Calculated properties

In2Ni2Te (space group P-6m2) by HSE12s → calculated band gap 0.0 eV
Be3MgSeTe3 (space group R3m), -1.6% uniaxial strain along [0001] by HSE06 hybrid DFT → calculated band gap 2.3 eV
YCu2Al3 (space group P6/mmm) by HSEsol → calculated band gap 0.0 eV
Rb2Na3LiH6 (space group C2) by PBEsol+D3(BJ) → calculated band gap 3.0 eV
Sn2TiSe6 (space group C2/m) by DFT-LDA → calculated band gap 0.0 eV
ordered CdSe0.6Te0.4 (space group Imm2), +1.6% biaxial strain in the (010) plane, other dimensions held by DD-r2SCANH+SOC → calculated band gap 1.4 eV; vs experiment: CdSe0.6Te0.4 (hexagonal, P63mc): band gap 1.55 eV (film, optical absorption)
LaAgMg3In2 (space group P-4m2) by HSE06 hybrid DFT → calculated band gap 0.0 eV
Sc3In2Al2N7 (space group R-3m), +2% biaxial strain in the (0001) plane, other dimensions held by HSE06 hybrid DFT → calculated band gap 1.8 eV
AuP (space group Imma) by r2SCAN meta-GGA (remark: doubtful: the gap is so narrow that the bands may be crossed or inverted) → calculated band gap 0.1 eV
Y4C2SbP (space group P-6m2), on the lattice of Sc4C2SbP by r2SCAN+rVV10 → calculated band gap 0.0 eV
YAuS2 (space group R-3m) by HSE06 hybrid DFT → calculated band gap 2.9 eV
CdSnSiO5 (space group C2/c), at 16 GPa by M06-2X → calculated band gap 8.4 eV